Computed values

α-Al2O3 (R-3c) / DFT-PBE / mean electron effective mass: 0.37 electron masses
alpha-gallium oxide, uniaxial strain ε = -1% along [0001] / GLLB-SC / mean electron effective mass: 0.27 electron masses [measured: Ga2O3 (alpha (corundum, rhombohedral), R-3c): electron mass 0.297 m_e (film, in the basal plane, infrared ellipsometry)]
HZO (P-4m2), under +3.38% shear between [110] and [001] / DFT-PBE / mean electron effective mass: 0.92 electron masses
Ti2SiO6 (C2), [001] axis strained by -3%, remaining dimensions unchanged / DFT (r2SCAN) (remark: doubtful) / mean electron effective mass: 1.83 electron masses